First-principles data

When a rhombohedral AlLa2O6Sc(11-20) slab (R-3, No. 148) (5.6 Å thin film) is calculated with PBE, the VBM depth below vacuum is 5.70 eV.

We ran r2SCAN on a monoclinic FeRbS2(001) slab (C2/c, No. 15) (7.2 Å thin film) (remark: doubtful: it includes the strain energy of another functional's geometry) and found that its surface energy σ is 0.52 J m-2.

When InGaPAs (Pm) is calculated with PBEsol, the isotropic aggregate VS is 2.677 km/s and the Debye temperature from elastic constants is 308.1 K.

When an orthorhombic TaW(010) slab (Cmmm, No. 65) (13.7 Å thin film) is calculated with PBE, the D(E) averaged from about 0.2 eV below to about 0.2 eV above EF is 0.827 states/eV per atom.

We ran PBE on the neutral tantalum vacancy in monoclinic NbO5Ta (Pm, No. 6) (pure-element reservoirs, 28-atom supercell) and found that its formation energy is 16.78 eV.

When tin substituting for aluminum (site 2 of 3) in rhombohedral Al3GaO6 (R3, No. 146) (doped with 8.33% tin) is calculated with PBE+D3(BJ) (remark: doubtful), the cell spin magnetic moment is 0.926 Bohr magnetons.

When rhombohedral Cd4MgSe5 (R3m, No. 160) is calculated with PBE, the frequency of the lowest Γ-point optical mode (negative values denote imaginary frequencies) is 24.06 cm-1.

When neutral copper in an interstitial position in trigonal Mo4STe7 (P3m1, No. 156) (pure-element reservoirs, 36-atom supercell) is calculated with optB88-vdW (remark: doubtful: it includes the strain energy of another functional's geometry), the formation energy is 1.13 eV.

When a hexagonal Al4P2S3(11-20) slab (P-6m2, No. 187) (15.1 Å thin film) is calculated with vdW-DF-cx, the work function φ is 4.80 eV.

We ran LDA on monoclinic Ga2Ge2O7 (C2/c, No. 15) and found that its calculated minimum direct band gap is 2.246 eV.

We ran PBE+D3(BJ) on trigonal Te and found that its volume per atom is 32.0 Å³ per atom. In the lab, it shows a volume of 34.00 Å³/atom (diffraction).

We ran GLLB-SC on a sheet of Mo2S3Te (Cm) (1 layer) and found that its hole effective mass mh* harmonically averaged over directions is 2.023 m_0.

When Pb substituting for In in Ag6InSn (P4/mmm) (1 in 4) is calculated with WC (remark: doubtful: the k-mesh, or the interpolation on it, may be too coarse), the D(E) averaged from about 0.4 eV below to about 0.4 eV above EF is 0.263 states/eV per atom.

When the neutral vanadium vacancy in tetragonal CoSiV (I-4m2, No. 119) (-1% biaxial strain in the (001) plane of the ordered structure, 24-atom supercell, referenced to the pure elements) is calculated with PBEsol, the formation energy is 4.15 eV.

We ran PBE on a tetragonal GeSi3W2(110) slab (P4mm, No. 99) (6.9 Å thin film) and found that its surface energy σ is 2.05 J m-2.

When Cs2SBr3I3 (R3m) is calculated with PBE0@PBE, the calculated Eg is 2.39 eV.

We ran PET-MAD-S 1.6 (machine-learned potential) on the neutral indium vacancy in hexagonal Au2Ga2In (P63/mmc, No. 194) (pure-element reservoirs, 30-atom supercell) and found that its formation energy is 1.37 eV.

We ran HSE06 on an alpha-AlNaO2(11-20) slab (8.6 Å thin film) and found that its calculated minimum direct band gap is 4.540 eV.

When a neutral hafnium antisite on the zirconium site in monoclinic HfSe2Te2Zr (P2/m, No. 10) (24 atoms per supercell) is calculated with LDA, the D(E) averaged from about 0.4 eV below to about 0.4 eV above EF is 0.240 states/eV per atom.

We ran SevenNet-l3i5 (machine-learned potential) on a neutral H interstitial in chalcopyrite BeSiN2 (I-42d) (32-atom cell, from the pure elements) and found that its formation energy is 1.38 eV.

When a neutral aluminum self-interstitial in triclinic Al3AsP2 (P1, No. 1) (pure-element reservoirs, 24-atom supercell) is calculated with PET-OMat-S (machine-learned potential), the formation energy is 3.36 eV.

We ran PBE on a monoclinic PdPtS2Se2(001) slab (P21/c, No. 14) (5.6 Å thin film) and found that its calculated Eg is 0.71 eV.

When monoclinic S5Se3Sn4 (Cm, No. 8) is calculated with SCAN (remark: doubtful: it includes the strain energy of another functional's geometry), the formation energy from the elements is -0.42 eV per atom.

When the neutral aluminum vacancy in tetragonal AlN2Ni6Tl (P4/mmm, No. 123) (40 atoms per supercell) is calculated with PBEsol, the average nearest-neighbor outward relaxation at the defect site is 0.096 Å and the maximum displacement of a host atom from its unrelaxed position is 0.112 Å.